## hexagonal ordered W0.5Mo0.5SSe in P-6m2, hexagonal, antimony incorporated on the sulfur sublattice (SbS), 1-in-8 replacement
GFN1-xTB (tight binding) results
theoretical widest band gap in the vicinity of the Fermi level: 0.407 eV
theoretical gap between the highest occupied and lowest unoccupied levels: 0.000 eV
experiment: W0.5Mo0.5SSe (alloy, P63/mmc): optical gap = 1.74 eV (nanostructure, UV-Vis absorbance)

## gamma-lithium aluminum oxide(001) slab, film 9.4 angstroms in thickness
PET-MAD-S 1.6+D3(BJ) (machine-learned potential) results
E_surf: 2.04 J m⁻²

## trigonal Mg2CdZn3Se6 in P3m1, trigonal, neutral missing zinc atom (VZn) (site 1 of 3), 36-site supercell, all Δμ = 0 relative to the elemental phases
PBEsol results
E_f: 3.51 eV

## tetragonal Ti2ZrCN2 in I4mm, tetragonal
LDA results
N(E) within ~0.2 eV of E_F: 0.336 states/eV per atom